First-principles data

MgScIrGe [F-43m] by PET-OMat-S (machine-learned potential) (remark: without LO-TO splitting) -> highest Γ-point phonon frequency 310 cm-1
CaCdO2 [P3121] by HSE06 -> compression modulus 94 GPa
BaNiCu2 [R3m] by r2SCAN -> density of electronic states g(E) within roughly 0.2 eV on either side of the Fermi level 0.547 states/eV per atom, ⟨vF⟩ 4.953 10⁵ m/s
IrNiCu2 [P4mm] by HSE06 -> lowest optical phonon frequency at Γ (imaginary shown as negative) 103.1 cm-1
D022 MoNi3 by vdW-DF2 -> mean atomic volume 13 Å^3/atom [experimental value: MoNi3 (Pmmn): volume 11.90 Å³/atom (diffraction)]
SnGe5Si2 [Cmm2] by LAK -> theoretical lowest direct bandgap 0.607 eV
sodium zirconium chloride [R-3] by r2SCAN -> hole eff. mass (directional harmonic avg.) 1.515 m_e
AlNbPt2 [P4/mmm] by HSE06 -> lowest optical phonon frequency at Γ (imaginary shown as negative) 85.54 cm-1
MgCdZn2O4 [I-4m2], +1% biaxial strain in the (001) plane by r2SCAN -> unit cell dimension a 4.481 Å, unit-cell edge length c 8.590 Å, density ρ 6.381 g/cm3, mean nearest-neighbour distance 2.102 Å, distance from cadmium to the closest atom in its first coordination shell 2.241 Å, longest Cd bond length in the first coordination shell 2.291 Å
Pb4Ge3Si3 [Imm2] by HSE06 (remark: doubtful: it includes the strain energy of another functional's geometry) -> formation energy 0.3 eV per atom
Lu3HfPd4 [Cm], +1.6% uniaxial strain along [001], other dimensions held by r2SCAN -> density of electronic states g(E) within roughly 0.2 eV on either side of the Fermi level 0.555 states/eV per atom, strain energy 2.675 meV atom⁻¹, uniaxial stress (+ tensile, − compressive) 2.535 GPa
ZrRuC [P-62m] by r2SCAN -> unit cell dimension a 6.308 Å, unit-cell edge length c 3.301 Å, density ρ 8.949 g/cm3, mean nearest-neighbour distance 2.378 Å
TaSnPtS6 [Cm] by r2SCAN+rVV10 -> density of electronic states g(E) within roughly 0.2 eV on either side of the Fermi level 0.405 states/eV per atom
cobalt digermanide [Pnnm], on the lattice of IrGe2 by PBEsol (remark: without LO-TO splitting) -> highest Γ-point phonon frequency 292 cm-1
BaPt2In2 [I4/mmm], at 3 GPa by PBEsol -> lowest optical phonon frequency at Γ (imaginary shown as negative) 73.98 cm-1
V2Cr3 [I4/mmm], +1% biaxial strain in the (110) plane by MS0 -> density of electronic states g(E) within roughly 0.2 eV on either side of the Fermi level 0.667 states/eV per atom, strain energy 2.528 meV atom⁻¹, avg. in-plane stress (+ = tension) 3.265 GPa
GaAlB2P4 [Amm2], -1% biaxial strain in the (001) plane by HSE06 -> longest P bond length in the first coordination shell 2.303 Å, strain component in the direction normal to (001) 0.589 %
InSc3SeTe5 [R3m] by vdW-DF2 (remark: doubtful: the gap is so narrow that the bands may be inverted) -> hole eff. mass (directional harmonic avg.) 0.537 m_e
Ga4C2SSe [I-4], on the lattice of Al4C2SSe by r2SCAN -> theoretical lowest direct bandgap 1.718 eV
CaSn2 [Cmcm] by LDA -> compression modulus 47 GPa
ScAl3N4 [R3m], +1.5% biaxial strain in the (0001) plane by r2SCAN+D3(BJ)-ATM (remark: without LO-TO splitting) -> highest Γ-point phonon frequency 825 cm-1
CdIn4P4Se [R3m] by r2SCAN -> lowest optical phonon frequency at Γ (imaginary shown as negative) 32.70 cm-1
LiBa2TiO6 [Fm-3m] by HSE06 -> density of electronic states g(E) within roughly 0.2 eV on either side of the Fermi level 0.408 states/eV per atom, spin polarisation in the vicinity of the Fermi level -100 %, maximum site-projected spin moment 0.534 Bohr magnetons
SrNiSiN [P4/nmm], on the lattice of SrNiGeN by PBEsol -> theoretical band gap 0.0 eV